Within rev-vdW-DF2, PbSi5C3Ge3 (P3m1) (at 8 GPa) is found to have a change in volume of -8.404 %.

MnFePtNi9 (Amm2) (biaxial ε_∥ = +1.2%, (001) plane) was studied in SevenNet-0 (machine-learned potential), where its volume equals 11.6 Å³/atom.

Within GGA-PBE, Heusler MnCo2Sb (remark: doubtful) is found to have a density of states within about 0.2 eV of the Fermi level of 0.339 states/eV per atom and a spin polarisation near the Fermi level of 37.43 %.

Within RPBE, MoGeSi (I4mm) (biaxial ε_∥ = +0.8%, (001) plane) is found to have an energy relative to the unstrained cell of 2.077 meV/atom and a mean in-plane stress, positive in tension of 2.873 GPa.

ordered Lu3Ga0.5Al0.5C (P4/mmm) was studied in GGA-PBEsol, where its density equals 9.549 g/cm³, its mean distance to the nearest neighbour equals 2.526 Å, its lattice constant a equals 4.669 Å, its lattice constant c equals 9.339 Å and its mean distance from the Lu site to its 2 nearest neighbours equals 2.334 Å.

Sn2Ge3SiN8 (Pm) (+2% biaxial strain in the (001) plane) was studied in GGA-PBE, where its calculated smallest direct gap equals 1.066 eV.

Ca2TiMnO6 (P4/mmm) (pressure: 4 GPa) was studied in SevenNet-l3i5 (machine-learned potential) (remark: not the ground state), where its volume equals 11.1 Å³/atom.

Within r²SCAN+D3(BJ), HgPbO3 (R32) (remark: doubtful: it includes the strain energy of another functional's geometry) is found to have an energy of formation of -0.74 eV/atom.

Within DFT-LDA, Hf2Nb3N5 (I4/mmm) is found to have a volume of 10.7 Å³/atom.

WMoC (I-4m2) was studied in GGA-PBE, where its volume equals 12.5 Å³/atom.

ordered Hf0.5Zr0.5O2 (P-4m2) was studied in GW (G0W0 from PBE), where its calculated band gap equals 5.86 eV.

Within GGA-PBE, CdNiO2 (R-3m) (biaxial ε_∥ = +1.2%, (0001) plane) is found to have a strain normal to the (0001) plane of -1.314 %.

Within GGA-PBE, ordered Ba0.5Sr0.5HfO3 (P4/mmm) (biaxial ε_∥ = +1.6%, (001) plane) is found to have a strain normal to the (001) plane of -0.696 %.

Cs2SiF6 (Fm-3m) was studied in r²SCAN, where its calculated smallest direct gap equals 8.092 eV.

Within GGA-PBEsol, WMoP3N (Cm) is found to have a density of states within about 0.2 eV of the Fermi level of 0.174 states/eV per atom.

Within DFT-LDA, Al3As2Sb (Cm) (biaxial ε_∥ = +3%, (001) plane) is found to have a mean electron mass of 0.37 m_e.

Within PBE+D3(BJ), ordered In0.5Al0.5P0.5Sb0.5 (Pmm2) (remark: doubtful: it includes the strain energy of another functional's geometry) is found to have an energy of formation of -0.16 eV/atom.

K2TaSbO6 (Fm-3m) was studied in SevenNet-0 (machine-learned potential), where its energy of formation equals -2.14 eV/atom.

paraelectric LiNbO3 (R-3c) was studied in SevenNet-l3i5 (machine-learned potential), where its bulk modulus equals 142 GPa. Measurements on LiNbO3 (R3c) find a bulk modulus of 115.4 GPa (single crystal, 298 K, constant E, Reuss value from measured single-crystal elastic constants).

LiSbS2 (R-3m) was studied in PBEsol+D3, where its volume equals 19.6 Å³/atom.

Within PBE+rVV10L, PtAu (Pm-3m) is found to have a volume of 16.6 Å³/atom.

AgSbS2 (R-3m) was studied in PBE+D3(BJ), where its energy of formation equals -0.26 eV/atom. Experimentally, AgSbS2 (phase not stated) has a formation enthalpy of -103 kJ/mol (298 K, EMF).

ordered MgSi0.5Ge0.5N2 (Pc) (biaxial ε_∥ = -0.75%, (010) plane) was studied in GGA-PBEsol, where its longest distance from Mg to its first shell of neighbours equals 2.103 Å and its strain normal to the (010) plane equals 0.562 %.

ordered Ti0.5Zr0.5O2 (R-3m) was studied in WC, where its calculated smallest direct gap equals 1.849 eV. In the lab, Ti0.5Zr0.5O2 (alloy, Pbcn) shows a band gap of 3.65 eV (diffuse reflectance at room temperature).